Simulation summary

Compound, Space group, Case, experimental value, Theory, Remark, Result
orthorhombic Cd₂Gd₂NiPtGe₄, C222, -, -, PBEsol, -, DOS within ~0.4 eV of E_F 0.648 states/eV per atom; electron spin polarization in an energy window around E_F -57.69 %; Voigt–Reuss–Hill shear modulus 45.23 GPa; VRH Young's modulus 118.5 GPa; Γ-point frequency of the computational cell's topmost phonon branch 278.1 cm⁻¹; maximum local spin moment 6.970 μ_B
Ti3Pt, Pm-3n, -, "band gap 0 eV (A15, a metal, no gap)", HSEsol+SOC, -, calculated band gap E_g 0.0 eV
cubic TiNi₄Cu, F4̄3m, -, -, revTPSS, doubtful, DOS within ~0.2 eV of E_F 0.609 states/eV per atom
orthorhombic Zn₂CdHgS₃Se, Amm2, +1.5% equibiaxial strain in (100), -, HSE06, -, largest Hg–ligand distance in the first coordination shell 2.587 angstrom; out-of-plane strain normal to (100) -1.232 %
beta-selenium dioxide, -, +1.6% equibiaxial strain in (001), -, GW (G0W0 from r2SCAN), -, calculated lowest direct band-gap energy E_dir 5.743 eV
Re4S4Te3Se, R3m, +0.5% biaxial strain in the (0001) plane, -, LDA, -, DOS within ~0.4 eV of E_F 0.177 states/eV per atom; E_strain 0.528 meV/atom; mean in-plane stress (negative in compression) 0.933 GPa
LaInTe2, R3m, -, -, PBEsol, -, average volume per atom 36 Å³ per atom
Na3CrMo2O6, C2/m, -, -, PBEsol, not the ground state, average Na-site bond length (6 nearest neighbors) 2.303 angstrom
monoclinic Zn₃CdO₂S₂, C2, +1% equibiaxial strain in (001), -, r2SCAN, -, average volume per atom 16 Å³ per atom
rhombohedral scandium iodide (ScI₃), R3̄, -1.5% equibiaxial strain in (0001), -, PET-OMat-S+D3(BJ) (machine-learned potential), -, E_strain 2.497 meV/atom; mean in-plane stress (negative in compression) -0.735 GPa
trigonal YTlGeCl₆, P312, -, -, LDA, -, Debye temperature from elastic constants 137.4 K
tetragonal Cr₄Ir₃Rh, I4/mmm, -, -, LDA, -, average volume per atom 12 Å³ per atom
rhombohedral InGa₂BP₄, R3m, -, -, HSE06, -, calculated band gap E_g 0.9 eV
tetragonal magnesium boron nitride (Mg₃BN₃), P4/mmm, 4 GPa, Mg3BN3 (P63/mmc) at ambient pressure: volume 12.46 Å³/atom (diffraction), r2SCANh, -, average volume per atom 10 Å³ per atom
monoclinic SrCuIn, C2/m, -, -, HISS, -, calculated band gap E_g 0.0 eV
Hg2PtCu3, P-3m1, -, -, r2SCAN+SOC, -, average volume per atom 15 Å³ per atom
orthorhombic TlIn₄I₅, Immm, -, -, PBEsol, doubtful, hole conductivity effective mass (directional harmonic mean) 0.217 m₀
trigonal PbCd₂SeTe₂, P3m1, -, -, rVV10, -, calculated band gap E_g 0.0 eV
monoclinic aluminum vanadate (AlVO₄), P2/c, -, -, HLE17, -, effective mass of electrons 2.06 m₀
Ge2Sn4Se5Te, P3m1, "-1.5% biaxial strain in the (11-20) plane, other dimensions held", -, r2SCAN, without LO-TO splitting, highest-frequency Γ mode without LO–TO splitting 183 cm⁻¹
monoclinic Sr₂HfZrP₄, P2/m, -, -, MACE-MPA-0 (machine-learned potential), -, average volume per atom 23 Å³ per atom
monoclinic Ba₂AgAuSb₂, Pc, -0.5% axial strain in the [100] direction, -, HSE06, -, calculated lowest direct band-gap energy E_dir 0.513 eV
GeS2, Fdd2, "+1.6% uniaxial strain along [010], other dimensions held", -, r2SCAN, -, E_strain 1.326 meV/atom; uniaxial normal stress (compression negative) 0.916 GPa
LaLuCN2O2, P3m1, -, -, mBEEF, -, calculated lowest direct band-gap energy E_dir 4.426 eV
monoclinic YHOSe, P2₁/m, "biaxially strained by -4.5% in the (001) plane, cell otherwise fixed", -, mBJ, -, calculated lowest direct band-gap energy E_dir 3.434 eV
CuC4N2H4Cl2, C2/m, at 3 GPa, -, rVV10, -, net magnetization 0.1 μB/atom
tetragonal Al₄NP₃, P4̄m2, -, -, SG4, without LO-TO splitting, highest-frequency Γ mode without LO–TO splitting 524 cm⁻¹
AuIn2Sn2Sb, R-3m, -, -, PBEsol, -, c-axis resistivity–mean free path product 11.22 10⁻¹⁶ Ω m²
trigonal ordered Sc₀.₂₅Al₀.₇₅N, P3m1, "biaxially strained by +1% in the (0001) plane, cell otherwise fixed", -, r2SCAN, -, E_strain 2.985 meV/atom; mean in-plane stress (negative in compression) 4.381 GPa
rhombohedral Mn₅Al₂, R3̄m, -, -, PBEsol, doubtful, density 6.874 g/cm^3; average nearest-neighbor distance 2.395 angstrom; unit-cell edge length a 3.990 angstrom; unit-cell parameter c 17.27 angstrom; Mn-site bond distance averaged over the first neighbor shell 2.565 angstrom
tetragonal NaAg₂PoF, P4/mmm, -, -, PBEsol, -, average volume per atom 20 Å³ per atom
rhombohedral ordered GaP₀.₈Sb₀.₂, R3m, -, -, PET-MAD-S 1.6 (machine-learned potential), -, "stiffness matrix element C44 39.48 GPa; Hill-averaged Poisson ratio 0.246; theoretical Vickers hardness (H_v, empirical model) 6.545 GPa; v_L (polycrystal) 5.328 km/s; aggregate shear-wave velocity V_S 3.094 km/s; Debye temperature from elastic constants 365.9 K"